ordered AlP₀.₇₅As₀.₂₅(11-20) surface (R3m, No. 160), t_film = 9.8 Å
functional: PBE
ionization potential (IP): 5.56 eV

MgFeClI₃, isolated sheet
functional: HSE06
maximum atom-resolved spin moment: 3.608 Bohr magnetons

AlN (aluminum nitride), (10-10) surface plane, t_film = 16.1 Å
functional: HSE06@PBE
calculated lowest direct band-gap energy E_dir: 4.181 eV
expt.: bulk AlN (wurtzite, P63mc): band gap = 6.2 eV (300 K, direct)

K₄ZnAs₂ (R-3m, No. 166)
functional: PBE
unit cell dimension a: 5.789 Å
c: 27.14 Å
expt.: a = 5.753, c = 26.866 Å (293 K, diffraction structure refinement)

BaMoAs2O8 (C2/m)
functional: PBEsol
total magnetic moment per atom: 0.16 μ_B/atom

zinc-blende iron mononitride(110) surface, t_film = 4.4 Å
functional: r2SCAN
remark: doubtful
E_surf: 1.88 J m-2

VMoCo₄ (C2/m, No. 12)
functional: PBE
E_f: -0.02 eV per atom

RuNi (R-3m), Pt substituting for Ni, 1 in 16
functional: PBEsol
mean density of states in a window of roughly ±0.4 eV centred on EF: 1.480 states/eV per atom

In₄Ga₂P₃Sb₃ (Cm, No. 8)
functional: MACE-MPA-0 (machine-learned potential)
mean atomic volume: 28.8 Å3/atom

ordered Ga₀.₅Al₀.₅As₀.₂₅Sb₀.₇₅ (Pm, No. 6), neutral Sb vacancy (V_Sb) (site 3 of 3), 32-atom cell, chemical potentials of the pure elements
functional: PBEsol
formation energy: 2.36 eV

TaMoS₃Se (P3m1, No. 156)
functional: PBE+D3(BJ)
mean density of states in a window of roughly ±0.4 eV centred on EF: 0.351 states/eV per atom

TiWRh2 (P4/mmm), (110) surface, 7.9 Å film
functional: r2SCAN
remark: doubtful: it includes the strain energy of another functional's geometry
E_surf: 2.61 J m-2

HfSiO₄ (hafnium orthosilicate) (Cmmm, No. 65), (010) surface plane, t_film = 6.5 Å
functional: LDA
ionization potential (IP): 7.61 eV

NaAgH₂F₄(010) surface (C2/m, No. 12), t_film = 7.0 Å
functional: PBEsol
calculated band gap: 2.77 eV

rhombohedral antimony(0001) surface (R-3m, No. 166), t_film = 3.7 Å
functional: PBE
conduction band minimum below the vacuum level: 4.11 eV

MgZn3S4 (P3m1), neutral S vacancy (site 1 of 4), 32-atom cell, from the pure elements
functional: MACE-MPA-0 (machine-learned potential)
formation energy: 3.81 eV

Cd4HgS5 (R3m), (11-20) surface, 4.1 Å film
functional: PBEsol
E_surf: 0.32 J m-2

YAg₄In (F-43m, No. 216)
functional: LDA
E_f: -0.30 eV per atom

Hf2ZrS4Se2 (C2/m), sheet, 2 layers
functional: PBE+D3(BJ)
conduction band minimum below the vacuum level: 5.18 eV

hexagonal Na3Bi (P63/mmc), (0001) surface, 4.8 Å film
functional: HSE06
ionization potential (IP): 2.98 eV

Tl₂O (thallous oxide), isolated sheet
functional: r2SCAN
conduction band minimum below the vacuum level: 3.75 eV

Si₃H, isolated sheet, outermost H replaced by Cl
functional: HSE06
calculated band gap: 1.63 eV

GaB₅P₃As₃ (P3m1, No. 156), Ge substituting for B (Ge_B) (site 3 of 5), 1 in every 15 substituted
functional: MACE-MPA-0 (machine-learned potential)
substitution energy: 1.58 eV

PtNi₂ (P2₁/m, No. 11)
functional: MEAM (force field)
mean atomic volume: 12.5 Å3/atom

Si (silicon)
functional: PBE
isotropic shear modulus μ (Hill approximation): 61.29 GPa
E_Hill: 148.7 GPa
C11: 149.0 GPa
C12: 54.96 GPa
C44: 73.19 GPa
Poisson's ratio (Voigt–Reuss–Hill average): 0.213
expt.: shear modulus = 66.5 GPa, Young's modulus = 170 GPa (single crystal, LSI chip), C11 = 165.7 GPa (single crystal, 298 K, adiabatic), C12 = 64.4 GPa (diamond, single crystal, 298 K), C44 = 79 GPa (diamond, single crystal, 298 K, p-type, 160 ohm cm, Debye-Sears effect), Poisson's ratio = 0.279

ZrGe₂ (zirconium digermanide) (Cmcm, No. 63), (001) surface plane, t_film = 9.4 Å
functional: PBE
workfunction: 4.14 eV

wurtzite boron nitride(10-10) surface, t_film = 11.1 Å
functional: PBE+D2
conduction band minimum below the vacuum level: 2.59 eV
expt.: BN (cubic, F-43m): electron affinity = -0.3 eV

rhombohedral tungsten disulphide, isolated sheet, number of layers: 2
functional: PBE
remark: doubtful
ionization potential (IP): 5.06 eV
expt.: WS2 (R3m): ionisation energy = 5.74 eV (film, 1 layer)

InBr (Cmcm), Cd substituting for In, 1 in 12
functional: PBE
M_tot per cell: 0.981 Bohr magnetons
maximum atom-resolved spin moment: 0.220 Bohr magnetons

Mo₆AlPt (Pm-3, No. 200), neutral Mo on the Pt site (Mo_Pt), 32-atom cell, chemical potentials of the pure elements
functional: PBEsol
formation energy: 1.11 eV

cubic Y2O3 (Ia-3), Ti substituting for Y (site 2 of 2), 1 in 16
functional: LDA
M_tot per cell: 1 Bohr magnetons
maximum atom-resolved spin moment: 0.802 Bohr magnetons

Be₃Mn(111) surface (Pm-3m, No. 221), t_film = 11.2 Å
functional: r2SCAN
mean density of states in a window of roughly ±0.2 eV centred on EF: 0.379 states/eV per atom
spin polarization near EF: -5.82 %
maximum atom-resolved spin moment: 2.143 Bohr magnetons